Simulation summary

hexagonal BN, +1.5% (0001) biaxial strain, out-of-plane dimension fixed by r2SCAN+rVV10 (remark: without LO-TO splitting) -> ω_max(Γ) 1286 cm^-1 [experiment: unstrained BN (hexagonal, AA' stacking, P63/mmc): highest zone-centre phonon 1366 cm⁻¹ (Raman spectroscopy)]